- scandium orthoaluminate [No. 140]: MACE-MPA-0+D3(BJ) (machine-learned potential) lowest optical phonon frequency at Γ (imaginary shown as negative) -294.9 cm⁻¹
- Mg$_{2}$CdZnSe$_{4}$ [No. 156]: DFT (PBEsol) lowest optical phonon frequency at Γ (imaginary shown as negative) 32.36 cm⁻¹
- SbGaAs$_{2}$ [No. 115]: DFT (PBE) lowest optical phonon frequency at Γ (imaginary shown as negative) 36.51 cm⁻¹
- cubic CaMoO$_{3}$: PET-OMAD-S (machine-learned potential) lowest optical phonon frequency at Γ (imaginary shown as negative) -82.23 cm⁻¹
- W$_{2}$CTa [No. 166]: PET-OMAD-S (machine-learned potential) lowest optical phonon frequency at Γ (imaginary shown as negative) 68.88 cm⁻¹
- wurtzite mercuric telluride [No. 186], +1.2% (11$\bar{2}$0) biaxial strain: BLYP lowest optical phonon frequency at Γ (imaginary shown as negative) 19.36 cm⁻¹
- BaTiO3 [Amm2], -2.4% biaxial strain in the (001) plane: DFT (PBEsol) lowest optical phonon frequency at Γ (imaginary shown as negative) 165.1 cm⁻¹, average high-frequency dielectric constant 6.181, n$_{avg}$ (long-wavelength limit, mean over directions) 2.486 [expt.: unstrained BaTiO3 (orthorhombic, Amm2): refractive index 2.395 (at 589 nm, least principal value); unstrained BaTiO3 (tetragonal perovskite, P4mm): electronic permittivity 5.3 (single crystal, ellipsometry)]
- Ba$_{3}$Hf$_{3}$Al$_{2}$P$_{2}$ [No. 115]: SevenNet-l3i5 (machine-learned potential) (remark: doubtful: it relaxed to a cell whose proportions differ from the given one's by over 8%) lowest optical phonon frequency at Γ (imaginary shown as negative) -72.04 cm⁻¹
- zinc-blende indium(III) phosphide, -1% strain applied along the [111] axis: Vashishta (force field) lowest optical phonon frequency at Γ (imaginary shown as negative) 322.9 cm⁻¹
- RuCoAl$_{2}$ [No. 225]: PET-OMat-S (machine-learned potential) lowest optical phonon frequency at Γ (imaginary shown as negative) 209.3 cm⁻¹
- Cu$_{2}$InGaO$_{4}$ [No. 164], -1.2% (0001) biaxial strain: MACE-MPA-0 (machine-learned potential) lowest optical phonon frequency at Γ (imaginary shown as negative) 44.53 cm⁻¹
- 3R-WS2 [R3m], +1.2% shear strain between [1-100] and [0001]: GFN1-xTB (tight binding) lowest optical phonon frequency at Γ (imaginary shown as negative) 309.5 cm⁻¹
- SnSi$_{2}$C$_{3}$ [No. 156], -3% (0001) biaxial strain: PET-OMAD-S (machine-learned potential) lowest optical phonon frequency at Γ (imaginary shown as negative) 133.5 cm⁻¹
- wurtzite SiGe [No. 186]: DFT (PBE) lowest optical phonon frequency at Γ (imaginary shown as negative) 70.58 cm⁻¹
- InSbSe$_{3}$ [No. 160]: rVV10 lowest optical phonon frequency at Γ (imaginary shown as negative) 43.14 cm⁻¹
- Ni$_{3}$Au$_{2}$Cd$_{3}$ [No. 47], (001) in-plane biaxial strain of +1.6%, no out-of-plane cell relaxation: PET-OMAD-S (machine-learned potential) lowest optical phonon frequency at Γ (imaginary shown as negative) 56.65 cm⁻¹
- anti-NiAs-type niobium mononitride, uniaxial [0001] strain of +2%, laterally clamped: PET-OMAD-S (machine-learned potential) lowest optical phonon frequency at Γ (imaginary shown as negative) 179.9 cm⁻¹
- bismuth(III) telluride [No. 166]: DFT (LDA) lowest optical phonon frequency at Γ (imaginary shown as negative) 43.51 cm⁻¹
- Ba$_{2}$PbTi$_{3}$O$_{9}$ [No. 35]: MACE-MPA-0 (machine-learned potential) lowest optical phonon frequency at Γ (imaginary shown as negative) 51.76 cm⁻¹
- Al$_{4}$PAs$_{2}$Sb [No. 6], (010) in-plane biaxial strain of -2.25%, no out-of-plane cell relaxation: PET-OMAD-S (machine-learned potential) lowest optical phonon frequency at Γ (imaginary shown as negative) 47.51 cm⁻¹
- WC-type tantalum monoarsenide, (0001) in-plane biaxial strain of +3%, no out-of-plane cell relaxation: DFT (PBE) lowest optical phonon frequency at Γ (imaginary shown as negative) 211.6 cm⁻¹
- Al3PAs2 [I-4m2]: DFT (PBEsol) lowest optical phonon frequency at Γ (imaginary shown as negative) 88.37 cm⁻¹
- GaAlSb$_{2}$ [No. 160]: PET-MAD-S 1.6 (machine-learned potential) lowest optical phonon frequency at Γ (imaginary shown as negative) 45.37 cm⁻¹
- Pb$_{4}$SSe$_{2}$Te [No. 160]: GFN1-xTB (tight binding) lowest optical phonon frequency at Γ (imaginary shown as negative) 35.82 cm⁻¹
- B3 aluminium antimonide, -0.8% strain applied along the [110] axis: DFT (PBE) lowest optical phonon frequency at Γ (imaginary shown as negative) 305.3 cm⁻¹
- CoIrGe$_{2}$Si$_{2}$ [No. 166]: SevenNet-l3i5 (machine-learned potential) lowest optical phonon frequency at Γ (imaginary shown as negative) 78.19 cm⁻¹
- Hf$_{2}$ZrNbO$_{8}$ [No. 115]: SevenNet-l3i5 (machine-learned potential) lowest optical phonon frequency at Γ (imaginary shown as negative) -30.26 cm⁻¹
- AgCuHg [No. 74]: MACE-MPA-0 (machine-learned potential) lowest optical phonon frequency at Γ (imaginary shown as negative) -41.10 cm⁻¹
- In$_{2}$AlP$_{3}$ [No. 156]: DFT (r2SCAN) lowest optical phonon frequency at Γ (imaginary shown as negative) 52.20 cm⁻¹
- Li8GeO6 [R-3]: SevenNet-l3i5+D3(BJ) (machine-learned potential) lowest optical phonon frequency at Γ (imaginary shown as negative) 214.8 cm⁻¹
- SiPbN$_{2}$F$_{2}$ [No. 65]: DFT (LDA) (remark: doubtful) lowest optical phonon frequency at Γ (imaginary shown as negative) -139.6 cm⁻¹
- Al$_{3}$P$_{2}$As [No. 44]: GFN1-xTB (tight binding) lowest optical phonon frequency at Γ (imaginary shown as negative) 88.24 cm⁻¹